Crystal  Space group  Case  Method  Remark  Result  observed
InGaAsSb  Pmm2  -1.2% biaxial strain in the (100) plane  DFT-PBEsol  -  energy relative to the unstrained cell 2.839 meV/atom; mean in-plane stress, positive in tension -1.340 GPa  -
GeC5  P3m1  +2.4% biaxial strain in the (0001) plane, other dimensions held  DFT-HSE06  doubtful: the k-points may have missed a band edge, or a crossing of bands  theoretical band gap 2.29 eV  -
HfZr2S6  I4/mmm  -  MACE-MPA-0 (machine-learned potential)  without LO-TO splitting  highest zone-center phonon 280 cm-1  -
cubic LaAlO3  Pm-3m  +2.25% shear strain between [001] and [110]  DFT-PBE  -  electron effective mass 0.59 m_e  -
BaPbH6  R-3m  at 8 GPa  WC  -  volume 11.1 Å³/atom  -
CoPtGeSi  Pmn2_1  -  DFT-r2SCAN  -  density of states within about 0.2 eV of the Fermi level 0.176 states/eV per atom  -
Fe2Co  I4/mmm  -  DFT-PBEsol  not the ground state  mean Fermi velocity 2.401 10⁵ m/s; largest spin moment on one atom 1.836 μB  -
Mg2ZnO3  I4/mmm  -1.6% biaxial strain in the (001) plane  rigid-ion Morse (force field)  -  energy relative to the unstrained cell 5.351 meV/atom; mean in-plane stress, positive in tension -5.961 GPa  -
InGaO3  R32  +1% biaxial strain in the (0001) plane  DFT-PBEsol  -  volume 11.3 Å³/atom  unstrained InGaO3 (P63/mmc): volume = 11.42 Å³/atom (diffraction)
Sn  Pm-3m  -  DFT-PBE  -  volume 29.5 Å³/atom  Sn (I41/amd): volume = 27.05 Å³/atom (diffraction)
AgCdMnF6  C2/c  -  PBE+U  -  formation energy -2.31 eV/atom  -
TiZr2S6  -  sheet, +2.4% uniaxial strain in its plane, at right angles to a shortest lattice vector  DFT-PBE  -  electron affinity 5.55 eV  -
TiSi6C7  R3m  +1.5% uniaxial strain along [0001], other dimensions held  GFN1-xTB (tight binding)  -  hole mass (harmonic mean over directions) 1.242 m_e; energy relative to the unstrained cell 2.897 meV/atom; uniaxial stress, positive in tension 5.428 GPa  -
Al  Fm-3m  -  DFT-PBEsol  -  density of states within about 0.2 eV of the Fermi level 0.384 states/eV per atom; mean Fermi velocity 14.91 10⁵ m/s; melting point 997.9 K  melting point = 660.37 °C, or 933.52 K (freezing point, IPTS-68 scale)
ZrWO5  Pmn2_1  -  HSE06@PBE  -  theoretical band gap 2.70 eV  -
delta′-niobium nitride  -  -0.8% biaxial strain in the (0001) plane  DFT-PBE  -  lowest optical phonon at the zone centre (negative if imaginary) 175.7 cm⁻¹  -